DFT results

At the DFT-r2SCAN level, LiNi<sub>2</sub>RhO<sub>6</sub> (Cm, no. 8) shows a volume of 9.1 Å^3/atom. According to DFT-r2SCAN, SrNiPd4Sb3 (Cmcm) has a volume of 20.5 Å^3/atom. According to DFT-PBE, Cu4Mn3O8 (C2/m) has a volume of 11.1 Å^3/atom. According to DFT-PBE, NbNi<sub>3</sub>Zn<sub>2</sub>Sb<sub>3</sub> (Imm2, no. 44) has a volume of 17.9 Å^3/atom. According to DFT-r2SCAN, Li7AsF4 (P4/mmm) has a volume of 10.5 Å^3/atom. At the r2SCAN+D4 level, PCl<sub>2</sub>F (Pnma, no. 62) shows a volume of 24.9 Å^3/atom. At the DFT-r2SCAN level, BaGdMo2N5 (P4/mmm) shows a volume of 13.4 Å^3/atom. At the r2SCAN+rVV10 level, CsCaBr<sub>3</sub> (Cmcm, no. 63) shows a volume of 34.9 Å^3/atom. According to r2SCAN+U, Li<sub>2</sub>MnSnO<sub>4</sub> (I-4m2, no. 119) has a volume of 10.4 Å^3/atom. At the DFT-PBEsol level, Ti2H3 (P-4m2) shows a volume of 8.1 Å^3/atom. According to DFT-r2SCAN, Ca3Rh8B6 (Fmmm) has a volume of 13.4 Å^3/atom. In experiments on it, the volume is 13.37 Å³/atom (diffraction). According to DFT-r2SCAN, CuMgSe3Te (P21, no. 4) has a volume of 22.4 Å^3/atom.